Computed values

According to PBE, Li6NBr3 [I4/m, No. 87] (-1.5% [100] uniaxial strain) has a unit-cell edge length c of 8.960 angstrom, a ρ_calc of 2.749 g/cm3, a mean nearest-neighbor separation of 2.147 angstrom, a distance from lithium to the closest atom in its first coordination shell of 1.907 angstrom, a largest Li–ligand distance in the first coordination shell of 1.926 angstrom and a mean strain normal to the load axis of 0.304 %.
According to PBEsol, Cu4SbAs [P4mm] (-1% uniaxial strain along [100]) has a unit-cell edge length c of 5.966 angstrom, a ρ_calc of 8.452 g/cm3, a mean nearest-neighbor separation of 2.507 angstrom, a distance from arsenic to the closest atom in its first coordination shell of 2.528 angstrom, a largest As–ligand distance in the first coordination shell of 2.727 angstrom and a mean strain normal to the load axis of 0.309 %.
At the PBEsol level, Sn2Ge3Se3Te2 [R3m] (+2.4% uniaxial strain along [010]) shows a unit-cell edge length c of 51.14 angstrom, a ρ_calc of 6.142 g/cm3, a mean nearest-neighbor separation of 2.799 angstrom, a distance from tin to the closest atom in its first coordination shell of 2.832 angstrom, a largest Sn–ligand distance in the first coordination shell of 3.125 angstrom and a mean strain normal to the load axis of -0.749 %.
At the PBEsol level, NaInO2 [R-3m] (+1% uniaxial strain along [11-20]) shows a unit-cell edge length c of 16.35 angstrom, a ρ_calc of 5.632 g/cm3, a mean nearest-neighbor separation of 2.260 angstrom, a distance from indium to the closest atom in its first coordination shell of 2.204 angstrom, a largest In–ligand distance in the first coordination shell of 2.218 angstrom and a mean strain normal to the load axis of -0.255 %. Measurements on unstrained NaInO2 (α-NaFeO2 type, R-3m) find c = 16.39 Å (single crystal, X-ray diffraction).
At the PBEsol level, CdZn2In2O6 [R3m] (-0.8% biaxial strain in the (11-20) plane) shows a unit-cell edge length c of 42.73 angstrom, a ρ_calc of 6.414 g/cm3, a mean nearest-neighbor separation of 2.036 angstrom, a distance from indium to the closest atom in its first coordination shell of 1.996 angstrom, a largest In–ligand distance in the first coordination shell of 2.248 angstrom and a strain perpendicular to the (11-20) plane of 0.928 %.
According to PBE+D3(BJ), WSTe [P-6m2] (+2.4% uniaxial strain along [11-20]) has a unit-cell edge length c of 12.90 angstrom, a ρ_calc of 9.163 g/cm3, a mean nearest-neighbor separation of 2.563 angstrom, a distance from sulfur to the closest atom in its first coordination shell of 2.435 angstrom, a largest S–ligand distance in the first coordination shell of 2.457 angstrom and a mean strain normal to the load axis of -0.421 %.
At the PBE level, Mn2SbCd [P-6m2, No. 187] (remark: doubtful) shows a unit-cell edge length c of 5.835 angstrom.
At the PBE level, ZrNbN2 [P-6m2] (+3.6% uniaxial strain along [11-20]) shows a unit-cell edge length c of 5.538 angstrom, a ρ_calc of 7.603 g/cm3, a mean nearest-neighbor separation of 2.219 angstrom, a distance from zirconium to the closest atom in its first coordination shell of 2.278 angstrom, a largest Zr–ligand distance in the first coordination shell of 2.315 angstrom and a mean strain normal to the load axis of -0.817 %.
At the PBE level, Mg5LaY4 [P4/mmm, No. 123] (-0.5% [100] uniaxial strain) shows a unit-cell edge length c of 19.36 angstrom, a ρ_calc of 3.636 g/cm3, a mean nearest-neighbor separation of 3.303 angstrom, a distance from lanthanum to the closest atom in its first coordination shell of 3.434 angstrom, a largest La–ligand distance in the first coordination shell of 4.001 angstrom and a mean strain normal to the load axis of 0.214 %.
According to r2SCAN, AlSb (aluminium antimonide) [P4/mmm, No. 123] (remark: doubtful) has a unit-cell edge length c of 11.60 angstrom.
At the PBE+D3(BJ) level, SnO (tin(II) oxide) [Pmn21, No. 31] (remark: doubtful) shows a unit-cell edge length c of 3.915 angstrom.
According to PBEsol, La3In [P63/mmc, No. 194] (-1.2% biaxial strain parallel to (10-10)) has a unit-cell edge length c of 5.492 angstrom, a ρ_calc of 7.256 g/cm3, a mean nearest-neighbor separation of 3.293 angstrom, a distance from lanthanum to the closest atom in its first coordination shell of 3.251 angstrom, a largest La–ligand distance in the first coordination shell of 3.854 angstrom and a strain perpendicular to the (10-10) plane of 1.119 %.
At the PBE level, CoCu [P-6m2] (-0.8% biaxial strain in the (10-10) plane) shows a unit-cell edge length c of 4.229 angstrom, a ρ_calc of 8.943 g/cm3, a mean nearest-neighbor separation of 2.474 angstrom, a distance from copper to the closest atom in its first coordination shell of 2.474 angstrom, a largest Cu–ligand distance in the first coordination shell of 2.560 angstrom and a strain perpendicular to the (10-10) plane of 0.649 %.
According to PBE, MoP (molybdenum monophosphide) [P-6m2, No. 187] (+3.6% [11-20] uniaxial strain) has a unit-cell edge length c of 3.169 angstrom, a ρ_calc of 7.124 g/cm3, a mean nearest-neighbor separation of 2.457 angstrom, a distance from phosphorus to the closest atom in its first coordination shell of 2.457 angstrom, a largest P–ligand distance in the first coordination shell of 2.479 angstrom and a mean strain normal to the load axis of -0.878 %. In experiments on unstrained MoP (WC type, hexagonal, P-6m2), a = 3.23, c = 3.207 Å. In experiments on unstrained MoP (hexagonal, P-6m2), the density is 7.34 g/cm³ (298 K).
According to PBEsol, RuFe2Pd [P4/mmm, No. 123] (-1.5% biaxial strain parallel to (100)) (remark: not the ground state) has a unit-cell edge length c of 5.795 angstrom, a ρ_calc of 10.24 g/cm3, a mean nearest-neighbor separation of 2.543 angstrom, a distance from iron to the closest atom in its first coordination shell of 2.522 angstrom, a largest Fe–ligand distance in the first coordination shell of 3.051 angstrom and a strain perpendicular to the (100) plane of 2.622 %.
At the PBEsol level, CrNbTe4 [Cmmm, No. 65] (remark: doubtful) shows a unit-cell edge length c of 3.771 angstrom.
At the r2SCAN level, delta-AuSn [P63/mmc, No. 194] (-1% [11-20] uniaxial strain) shows a unit-cell edge length c of 5.606 angstrom, a ρ_calc of 11.39 g/cm3, a mean nearest-neighbor separation of 2.840 angstrom, a distance from gold to the closest atom in its first coordination shell of 2.803 angstrom, a largest Au–ligand distance in the first coordination shell of 2.880 angstrom and a mean strain normal to the load axis of 0.446 %. In experiments on unstrained AuSn (δ, P63/mmc), a = 4.323, c = 5.517 Å and the density is 11700 kg/m³.
According to r2SCAN, CuAu-ordered GaSb0.5As0.5 [P-4m2, No. 115] (+2.25% biaxial strain parallel to (100)) has a unit-cell edge length c of 6.035 angstrom, a ρ_calc of 5.243 g/cm3, a mean nearest-neighbor separation of 2.551 angstrom, a distance from arsenic to the closest atom in its first coordination shell of 2.512 angstrom, a largest As–ligand distance in the first coordination shell of 2.544 angstrom and a strain perpendicular to the (100) plane of -1.034 %.
According to PBEsol, NbMoN2 [P-3m1, No. 164] (+2% biaxial strain parallel to (10-10)) has a unit-cell edge length c of 5.824 angstrom, a ρ_calc of 8.656 g/cm3, a mean nearest-neighbor separation of 2.190 angstrom, a distance from molybdenum to the closest atom in its first coordination shell of 2.180 angstrom, a largest Mo–ligand distance in the first coordination shell of 2.192 angstrom and a strain perpendicular to the (10-10) plane of -1.385 %.
At the PBE level, LaFe3Si2 [P6/mmm, No. 191] (nonmagnetic calculation) (remark: doubtful) shows a unit-cell edge length c of 3.550 angstrom.
At the PBEsol level, CoNi4Al5 [P4/mmm, No. 123] (+0.5% [100] uniaxial strain) shows a unit-cell edge length c of 14.36 angstrom, a ρ_calc of 6.108 g/cm3, a mean nearest-neighbor separation of 2.471 angstrom, a distance from aluminum to the closest atom in its first coordination shell of 2.460 angstrom, a largest Al–ligand distance in the first coordination shell of 2.480 angstrom and a mean strain normal to the load axis of -0.176 %.
According to LDA, Pt3Fe [P4/mmm] (+0.8% uniaxial strain along [100]) has a unit-cell edge length c of 3.793 angstrom, a ρ_calc of 18.91 g/cm3, a mean nearest-neighbor separation of 2.696 angstrom, a distance from iron to the closest atom in its first coordination shell of 2.696 angstrom, a largest Fe–ligand distance in the first coordination shell of 2.724 angstrom and a mean strain normal to the load axis of -0.278 %. When unstrained Pt3Fe (isoferroplatinum, Pm-3m) is measured, the density is 18.42 g/cm³ (calculated from X-ray cell).
According to PBEsol, Si3C [R3m, No. 160] (15 GPa) (remark: doubtful) has a unit-cell edge length c of 17.96 angstrom.
At the PBE level, Pt2Si (diplatinum silicide) [P63/mmc, No. 194] (10 GPa) (remark: doubtful) shows a unit-cell edge length c of 6.017 angstrom.
According to PBEsol, Sc2ZnPb [P4/mmm] (+4.5% uniaxial strain along [100]) has a unit-cell edge length c of 6.699 angstrom, a ρ_calc of 7.311 g/cm3, a mean nearest-neighbor separation of 2.957 angstrom, a distance from zinc to the closest atom in its first coordination shell of 2.917 angstrom, a largest Zn–ligand distance in the first coordination shell of 2.917 angstrom and a mean strain normal to the load axis of -2.211 %.
At the r2SCAN level, D022 NbPd3 (+1.2% biaxial strain parallel to (100)) shows a unit-cell edge length c of 8.125 angstrom, a ρ_calc of 11.08 g/cm3, a mean nearest-neighbor separation of 2.757 angstrom, a distance from palladium to the closest atom in its first coordination shell of 2.757 angstrom, a largest Pd–ligand distance in the first coordination shell of 2.841 angstrom and a strain perpendicular to the (100) plane of -1.508 %. Measurements on unstrained NbPd3 (I4/mmm) find a = 3.87, c = 7.96 Å (diffraction).
According to PBE, wurtzite indium monoantimonide (+2% biaxial strain parallel to (10-10)) has a unit-cell edge length c of 7.854 angstrom, a ρ_calc of 5.239 g/cm3, a mean nearest-neighbor separation of 2.879 angstrom, a distance from antimony to the closest atom in its first coordination shell of 2.879 angstrom, a largest Sb–ligand distance in the first coordination shell of 2.922 angstrom and a strain perpendicular to the (10-10) plane of -1.316 %. In the lab, InSb (P63mc) shows a = 4.571, c = 7.522 Å (nanostructure, X-ray diffraction). In the lab, unstrained InSb (F-43m) shows a density of 5.76 g/cm³ (solid at its melting point).
According to PBEsol, 2H-germanium (-0.8% biaxial strain parallel to (10-10)) has a unit-cell edge length c of 6.554 angstrom, a ρ_calc of 5.314 g/cm3, a mean nearest-neighbor separation of 2.447 angstrom, a distance from germanium to the closest atom in its first coordination shell of 2.447 angstrom, a largest Ge–ligand distance in the first coordination shell of 2.459 angstrom and a strain perpendicular to the (10-10) plane of 0.378 %. When Ge (P63/mmc) is measured, a = 3.986, c = 6.577 Å (nanostructure, synchrotron X-ray diffraction). When unstrained Ge (diamond, Fd-3m) is measured, the density is 5.32 g/cm³ (298 K).
According to PBEsol, ordered Ge0.5Si0.5C [Pmm2, No. 25] (remark: doubtful) has a unit-cell edge length c of 5.288 angstrom.
According to PBEsol, PtNi3Cu2Al4 [P3m1] (+1% biaxial strain in the (10-10) plane) has a unit-cell edge length c of 9.908 angstrom, a ρ_calc of 7.313 g/cm3, a mean nearest-neighbor separation of 2.397 angstrom, a distance from platinum to the closest atom in its first coordination shell of 2.530 angstrom, a largest Pt–ligand distance in the first coordination shell of 2.790 angstrom and a strain perpendicular to the (10-10) plane of -0.957 %.
According to PBEsol, ordered Zn0.5Hg0.5S [P-4m2, No. 115] (+0.75% [100] uniaxial strain) has a unit-cell edge length c of 5.660 angstrom, a ρ_calc of 6.188 g/cm3, a mean nearest-neighbor separation of 2.387 angstrom, a distance from sulfur to the closest atom in its first coordination shell of 2.337 angstrom, a largest S–ligand distance in the first coordination shell of 2.533 angstrom and a mean strain normal to the load axis of -0.246 %.
At the PBE level, VAu4 [I4/m, No. 87] (-2.4% biaxial strain parallel to (110)) shows a unit-cell edge length c of 3.947 angstrom, a ρ_calc of 16.44 g/cm3, a mean nearest-neighbor separation of 2.811 angstrom, a distance from vanadium to the closest atom in its first coordination shell of 2.809 angstrom, a largest V–ligand distance in the first coordination shell of 3.012 angstrom and a strain perpendicular to the (110) plane of 3.577 %. When unstrained VAu4 (Ni4Mo type, I4/m) is measured, c = 3.98 Å (ordered, body-centred tetragonal cell).